{"formula": "rock salt MgSe", "case": "uniaxial strain ∥ [110]: +1.5%", "expt.": "MgSe (Fm-3m): bulk modulus = 62.8 GPa (powder, energy-dispersive X-ray diffraction under pressure)", "xc": "PBEsol", "incompressibility [GPa]": 63}
{"formula": "BeZnS2", "sg": "P3m1", "case": "(0001) biaxial strain, ε = -3%", "xc": "PBEsol", "incompressibility [GPa]": 101}
{"formula": "tetragonal MgH2", "expt.": "bulk modulus = 45 GPa (TiO2 type)", "xc": "PET-OMAD-S (machine-learned potential)", "incompressibility [GPa]": 53}
{"formula": "L12 ScAl3", "expt.": "bulk modulus = 99 GPa (L1_2, 298 K)", "xc": "PET-OMAD-S (machine-learned potential)", "incompressibility [GPa]": 83}